We ran rVV10 on 3R-MoS2 [R3m] and found that its volume is 18.5 Å³ per atom. Experimentally, MoS2 (R3m) has a volume of 17.68 Å³/atom (diffraction).
We ran r²SCAN on Cd2HgS3 [P-4m2, no. 115] and found that its lowest optical phonon at the zone centre (negative if imaginary) is 23.03 cm⁻¹, its mean lattice thermal conductivity at 300 K is 1.632 W/(m K), its lattice thermal conductivity across the c axis at 300 K is 2.033 W/(m K) and its mean lattice thermal conductivity at 300 K with a single isotope of each element is 1.658 W/(m K).
When ZrHfO4 [I4_1/a, no. 88] is calculated with GGA-PBEsol, the bulk modulus is 197 GPa.
When Sn2PbSi [P3m1, no. 156] is calculated with PET-MAD-S 1.6 (machine-learned potential), the volume is 32.8 Å³ per atom.
We ran r²SCAN on Cd5Hg2S6Se [Imm2] (-2% uniaxial strain along [100]) and found that its lowest optical phonon at the zone centre (negative if imaginary) is 15.01 cm⁻¹.
When La8AgAuAl2 [I4/mmm, no. 139] is calculated with GGA-PBEsol (remark: without LO-TO splitting), the highest zone-center phonon is 225 cm⁻¹.
We ran HSE on LiCdInSe3 [Cm] (+2.4% biaxial strain in the (001) plane, other dimensions held) and found that its computed band gap is 1.94 eV.
When Rb2AuCl [Cmcm, no. 63] (ε_[010] = +2.4%, uniaxial) is calculated with PET-OMAD-S (machine-learned potential), the volume is 36.0 Å³ per atom.